According to DFT-PBE, Ga2Al3 (C2/m, monoclinic) (-2.4% equibiaxial strain in (001)) has a cell volume per atom of 17.0 Å³ per atom.
According to BLYP, RbBiO3 (Pm-3m, cubic) has a cell volume per atom of 17.9 Å³ per atom.
At the DFT-PBE level, Sn2Si6C7Ge (P3m1, trigonal) (+1.6% equibiaxial strain in (0001)) shows a cell volume per atom of 13.3 Å³ per atom.
According to vdW-DF, In2GaAlN4 (Fmm2, orthorhombic) has a cell volume per atom of 14.1 Å³ per atom.
According to DFT-PBEsol, Ta3CN2 (Amm2) (+2.4% uniaxial strain along [100]) has a cell volume per atom of 11.6 Å³ per atom.
According to TPSS, cubic perovskite YAlO3 (Pm-3m, cubic) has a cell volume per atom of 10.1 Å³ per atom. When YAlO3 (P63/mmc) is measured, the volume is 12.34 Å³/atom (diffraction).
According to PET-MAD-S 1.6+D3(BJ) (machine-learned potential), Ca3SSe2 (P-6m2, hexagonal) (P-6m2 atomic arrangement with 38% mixed pairs) has a cell volume per atom of 24.9 Å³ per atom.
According to DFT-PBEsol, MgAl2 (Fd-3m, cubic) (-0.75% equibiaxial strain in (001)) has a cell volume per atom of 18.4 Å³ per atom.
According to EAM (force field), PtPd5 (Pmmm) has a cell volume per atom of 14.7 Å³ per atom.
At the SevenNet-l3i5 (machine-learned potential) level, AgAsSe2 (R-3m) (at 2 GPa) shows a cell volume per atom of 21.3 Å³ per atom. Experiment gives AgAsSe2 (R-3m) at ambient pressure a volume of 22.54 Å³/atom (diffraction).
According to MACE-MPA-0 (machine-learned potential), SrFe2ZrO6 (P4/mmm, tetragonal) (under an applied pressure of 12 GPa) has a cell volume per atom of 11.0 Å³ per atom.
At the DFT-PBE level, Nb4Ni3P8 (P-4m2, tetragonal) shows a cell volume per atom of 14.1 Å³ per atom.
According to MACE-MPA-0 (machine-learned potential), WMoO6 (P4mm, tetragonal) (under an applied pressure of 6 GPa) has a cell volume per atom of 14.0 Å³ per atom.
At the MACE-MPA-0 (machine-learned potential) level, HfZrO4 (P2_1/c, monoclinic) shows a cell volume per atom of 13.0 Å³ per atom.
According to PW91, Sr2LaTaO6 (P4/mmm, tetragonal) has a cell volume per atom of 16.5 Å³ per atom.
At the DFT (r2SCAN) level, Sc4Al3N7 (R-3m, rhombohedral) (R-3m atomic arrangement with 14% mixed pairs) shows a cell volume per atom of 10.1 Å³ per atom.